NaMgZn2InS5 (space group No. 11) / r²SCAN / volume per atom 19.9 A^3/atom
GdTiNbO6 (space group No. 33) / r²SCAN / volume per atom 12.0 A^3/atom
ordered Hg0.8Cd0.2Te (space group No. 156) / r²SCAN+rVV10 / volume per atom 34.8 A^3/atom
CaPb2ZnTe2O12 (space group No. 147) / r²SCAN+rVV10 / volume per atom 12.8 A^3/atom
SrTa2O6 (space group No. 139) / HSE06 / volume per atom 13.7 A^3/atom [expt.: SrTa2O6 (Pnma): volume 13.12 Å³/atom (diffraction)]
Lu6Zr13N20 (space group No. 166) / r²SCAN / volume per atom 12.4 A^3/atom
Rh2TiGa (space group C2/m) / PBEsol / volume per atom 13.9 A^3/atom
Hf2TeSe3 (space group P-3m1) / r²SCAN+rVV10 / volume per atom 26.9 A^3/atom
PbCdV2O8 (space group No. 12) / r²SCAN+U / volume per atom 14.4 A^3/atom
Mn3O2(TeO3)2 (space group No. 12) / r²SCAN+U+rVV10 / volume per atom 13.7 A^3/atom
Ca3In4O9 (space group No. 12) / r²SCAN+rVV10 / volume per atom 12.8 A^3/atom
AgCu2O4 (space group No. 12) / r²SCAN / volume per atom 10.9 A^3/atom